formula & system & theory & volume in LDA [Å³ per atom] & formation energy in LDA [eV per atom] & measured \\
\hline
low-pressure magnesium boron nitride & compare: mixture & LDA & 11.99 & -1.075 & volume 12.46 Å³/atom (diffraction) \\